{"formula": "monoclinic Cu4MgCaSr2Sb4", "sg": "C2/m, #12", "case": "biaxial ε_∥ = +0.5%, (001) plane", "xc": "r2SCAN meta-GGA", "average volume per atom [Å^3/atom]": 23.9}
{"formula": "Zr2Ti5C3N4", "sg": "R3m", "case": "+2.4% biaxial strain in the (0001) plane", "xc": "PET-OMat-S (machine-learned potential)", "average volume per atom [Å^3/atom]": 11.0}
{"formula": "orthorhombic PdWV6", "sg": "Cmmm, #65", "xc": "MACE-MPA-0 (machine-learned potential)", "average volume per atom [Å^3/atom]": 13.9}
{"formula": "27H-SiC", "sg": "P3m1", "case": "+0.5% biaxial strain in the (0001) plane", "xc": "HSE06 hybrid DFT", "average volume per atom [Å^3/atom]": 10.4, "lab value": "unstrained SiC (R3m): volume = 10.33 Å³/atom (diffraction)"}
{"formula": "tetragonal Ga2AuRh4Fe", "sg": "P4/mmm, #123", "case": "biaxial ε_∥ = -3%, (001) plane", "xc": "DFT-LDA", "average volume per atom [Å^3/atom]": 13.2}
{"formula": "tetragonal Ni8AuCoV2", "sg": "P-4m2, #115", "xc": "MACE-MPA-0 (machine-learned potential)", "average volume per atom [Å^3/atom]": 12.0}
{"formula": "trigonal Ga8N4As3Sb", "sg": "P3m1, #156", "xc": "PET-OMAD-S (machine-learned potential)", "average volume per atom [Å^3/atom]": 17.1}
{"formula": "tetragonal Cd2Pt2SeTe3", "sg": "I4/mmm, #139", "xc": "r2SCAN meta-GGA", "average volume per atom [Å^3/atom]": 23.3}
{"formula": "monoclinic Re3W2S6Se4", "sg": "Cm, #8", "xc": "rev-vdW-DF2", "average volume per atom [Å^3/atom]": 18.9}
{"formula": "orthorhombic HfMn2TeO8", "sg": "Cmmm, #65", "xc": "MACE-MPA-0 (machine-learned potential)", "remark": "doubtful: it relaxed to a cell whose proportions differ from the given one's by over 8%", "average volume per atom [Å^3/atom]": 12.0}
{"formula": "tetragonal CoCu8", "sg": "I4/mmm, #139", "xc": "r2SCAN meta-GGA", "average volume per atom [Å^3/atom]": 11.5}
{"formula": "monoclinic C28H16N2", "sg": "C2/c, #15", "case": "pressure: 3 GPa", "xc": "r²SCAN+D3(BJ)", "average volume per atom [Å^3/atom]": 8.6, "lab value": "C28H16N2 (C2/c) at ambient pressure: volume = 10.38 Å³/atom (190 K, diffraction)"}
{"formula": "tetragonal FeCaO2", "sg": "P4/mmm, #123", "xc": "DFT (PBEsol)", "average volume per atom [Å^3/atom]": 11.3, "lab value": "volume = 12.69 Å³/atom (diffraction)"}
{"formula": "C10H7F2N3O", "sg": "P-1", "case": "at 0.5 GPa", "xc": "r²SCAN+rVV10", "average volume per atom [Å^3/atom]": 9.4, "lab value": "C10H7F2N3O (P-1) at ambient pressure: volume = 10.66 Å³/atom (294 K, diffraction)"}
{"formula": "trigonal Sn4GePb3", "sg": "P3m1, #156", "xc": "r2SCAN meta-GGA", "average volume per atom [Å^3/atom]": 36.0}
{"formula": "trigonal W3MoS7Te", "sg": "P3m1, #156", "xc": "r²SCAN+D3(BJ)", "average volume per atom [Å^3/atom]": 18.8}
{"formula": "monoclinic ScY6BN8", "sg": "P2/m, #10", "xc": "DFT (PBEsol)", "average volume per atom [Å^3/atom]": 13.0}
{"formula": "rhombohedral GaVO2", "sg": "R-3m, #166", "xc": "PET-OMAD-S (machine-learned potential)", "average volume per atom [Å^3/atom]": 10.7}
{"formula": "orthorhombic AlGa4InAs6", "sg": "Pmm2, #25", "xc": "PET-MAD-S 1.6 (machine-learned potential)", "average volume per atom [Å^3/atom]": 23.7}
{"formula": "monoclinic Pt2Zr2Se5Te3", "sg": "Pm, #6", "case": "-0.8% uniaxial strain parallel to [100]", "xc": "rev-vdW-DF2", "average volume per atom [Å^3/atom]": 24.5}
{"formula": "C8H12P4", "sg": "P-1", "case": "at 3 GPa", "xc": "rVV10", "average volume per atom [Å^3/atom]": 10.3}
{"formula": "hexagonal LiPdSr2As2", "sg": "P-6m2, #187", "xc": "r2SCAN meta-GGA", "average volume per atom [Å^3/atom]": 23.6}
{"formula": "Mo3WO12", "sg": "Cm", "xc": "r²SCAN+rVV10", "average volume per atom [Å^3/atom]": 12.3}
{"formula": "rhombohedral In5AsAlP7", "sg": "R3m, #160", "xc": "DFT (PBEsol)", "average volume per atom [Å^3/atom]": 24.2}